DFT results

Compound  Space group  System  Functional  Remark  Theoretical band gap E_g [eV]  experiment
Ga2AlRh3Th3  Amm2  -  GGA-PBEsol  -  0.00  -
Sn2SiGe3(010) slab  Cm  hydrogen-terminated film, 4.3 Å thick  GGA-PBE  -  1.69  -
BN  F-43m  -  HSE  -  5.80  band gap 6.2 eV (zincblende, 298 K)
SnHfO4(010) slab  P2_1/m  7.0 Å slab  PBE0@PBE  -  5.21  -
CoNiAs2  Pnnm  -  r²SCAN  -  0.00  -
PbMgO2(100) slab  P4/nmm  4.0 Å slab  HSE06@PBE  -  2.79  -
AlGaO3  -  slab cut parallel to the (100) plane, ~12 Å thick, indexed on the ordered crystal's axes, outermost Al replaced by In  BLYP  -  2.32  -
TiSnS4  Imma  (110) surface, 7.6 Å film  HSE  doubtful: the cells may differ in a second way, such as a distortion that only some of them made, so their differences needn't come from the stated change  1.36  -
NaAuO2  C2/m  (100) surface, 6.0 Å film  GGA-PBE  -  1.13  -
H4MgCdO4  C2/m  -  r2SCAN+D3(BJ)  -  3.09  -
Rb4HCl3  P4/mmm  -  PBE+D3(BJ)  -  3.31  -
TiOCl (titanium(III) oxychloride)  Pmmn  2D sheet, 1L  rVV10  -  0.00  bulk TiOCl (Pmmn): band gap 1.8 eV
CoSi (cobalt monosilicide)  -  slab cut parallel to the (110) plane, roughly 10 Å in thickness, outermost Co sites occupied by Ir  GGA-PBE  -  0.00  -
Bi2Y2Se3Te3  Cm  2D sheet, 2-layer stack  PBE+D3(BJ)  doubtful: the gap is so narrow that the bands may be crossed or inverted  0.14  -
Nb3Sn  -  (111) film, about 7 Å thick, with Au for the outermost Sn  GGA-PBE  -  0.00  -
InNi2La2(100) slab  P4/mbm  3.8 Å slab  GGA-PBE  -  0.00  bulk InNi2La2 (tetragonal Mo2FeB2 type, P4/mbm): band gap 0 eV (metallic, no gap)
GeSiN2  I-42d  -  HSE  -  0.00  -
Ge2SSe  Pmc2_1  -  PBE0@PBE  -  2.15  Ge2SSe (alloy, Pnma): band gap 1.38 eV (polarised absorption and photoreflectance)
GeBiSbTe4  R3m  2D sheet, 1L  r²SCAN  -  0.58  bulk GeBiSbTe4 (trigonal, R-3m): band gap 0.2 eV
TaLaBa2O6(010) slab  C2/m  9.1 Å slab  HSE06@PBE  -  3.59  -
AlGa2Sb3  Imm2  -  r²SCAN  -  0.86  -
LaYO3 (lanthanum yttrium oxide)  P2_1/m  (010) surface, 3.7 Å slab  DFT-LDA  -  3.13  -
PtPdGeSi  Pmc21  (010) surface, 18.5 Å film  vdW-DF-cx  -  0.00  -
HfCl4  P2/c  -  HSE  -  5.18  -
Cd2SeTe  R3m  (11-20) surface, 6.7 Å film  HSE06@PBE  -  2.14  -
1T-tin diselenide  -  2D sheet, 3-layer stack  DFT-LDA  -  0.52  bulk SnSe2 (1T layered hexagonal (trigonal), P-3m1): band gap 1.0 eV (optical absorption)
Co  Fm-3m  (001) surface, 8.8 Å film  PW91  -  0.00  bulk Co (A1, Fm-3m): band gap 0 eV (metallic, no gap)
Ni3Pd2Co(010) slab  Amm2  7.5 Å slab  GGA-PBE  -  0.00  -
Pb4S3O  -  2D sheet  LAK  -  1.05  -
MgCd3Te4  R3m  -  DFT-LDA  -  0.91  -
GaInAsBi(11-20) slab  R3m  4.5 Å slab  GGA-PBEsol  -  1.09  -
epsilon-indium monoselenide  P-6m2  2D sheet, 3-layer stack  HSE06@PBE  -  1.31  InSe (P-6m2): optical gap 1.9 eV (film, 2 layers, 300 K, photoluminescence)